Computed values

Task: estimate the r2SCAN meta-GGA result for hexagonal YFe3Ni2 [P6/mmm].
Answer: magnetic moment 1.45 μ_B/atom

As measured, unstrained NbCo2 (MgCu2 type, Fd-3m) has a band gap of 0 eV (a metal, no gap).
Q: What does HSE06 hybrid DFT give for C15 NbCo2 (under uniaxial strain of -1.2% in the [111] direction)?
A: The calculated band gap is 0.00 eV.

Task: estimate the r2SCAN+D3(BJ) result for monoclinic Hf2PtS4Se2 [Cm] (remark: doubtful).
Answer: conduction-band effective mass 1.15 m₀

Task: estimate the DFT (PBEsol) result for Co4Pt5In [P4/mmm].
Answer: elastic modulus C11 409.1 GPa, elastic modulus C12 111.6 GPa, elastic modulus C13 178.5 GPa, elastic modulus C33 299.6 GPa, elastic modulus C44 91.63 GPa and Hill-averaged Poisson ratio 0.326

Q: What does vdW-DF-cx give for hexagonal Ti4InN2S [P-6m2]?
A: The electronic density of states near the Fermi level (within about 0.2 eV) is 0.526 states/eV per atom.

Task: estimate the DFT (PBEsol) result for orthorhombic TiPtGe2 [Pmc2_1] (under uniaxial strain of +1.5% in the [010] direction).
Answer: first-shell Ge bond distance (max.) 2.856 Å and avg. transverse strain ε_T -0.715 %

Q: What does r2SCAN50 give for Ba2OHI [C2/m]?
A: The calculated band gap is 6.82 eV.

Q: What does DFT-LDA give for cubic MoCo2Al [Fm-3m] (remark: doubtful)?
A: The volume is 11.9 Å³ per atom.

Q: What does DFT (PBEsol) give for monoclinic InBiTe2 [C2/c]?
A: The electronic density of states near the Fermi level (within about 0.2 eV) is 0.417 states/eV per atom.

Task: estimate the HSE06 hybrid DFT result for monoclinic indium disilicate [P2_1/c] (in the Y2Si2O7 lattice).
Answer: calculated band gap 3.92 eV

Task: estimate the r2SCAN+D3(BJ) result for hexagonal AlGa5N5As [P-6m2] (remark: doubtful: two programs disagree under rev-vdW-DF2).
Answer: calculated band gap 0.08 eV

Q: What does r2SCAN meta-GGA give for Ti6C5S [C2/m]?
A: The electronic density of states near the Fermi level (within about 0.4 eV) is 0.286 states/eV per atom.

Q: What does r2SCAN+D3(BJ) give for orthorhombic sulfuryl chloride [Fdd2] (at a pressure of 2 GPa) (remark: doubtful: it relaxed to a cell whose proportions differ from the given one's by over 8%)?
A: The conduction-band effective mass is 1.70 m₀.

In the lab, Mn2CoIn (F-43m) shows a saturation moment per atom of 0.475 μB (polycrystal, 5 K, SQUID).
Task: estimate the SOGGA result for cubic Mn2CoIn [F-43m] (remark: doubtful).
Answer: magnetic moment 0.48 μ_B/atom

Q: What does r2SCAN+SOC give for hexagonal ZrIrAl [P-62m]?
A: The E_f is -1.01 eV/atom.

Task: estimate the rev-vdW-DF2 result for trigonal InB2N2Sb [P3m1].
Answer: calculated band gap 0.00 eV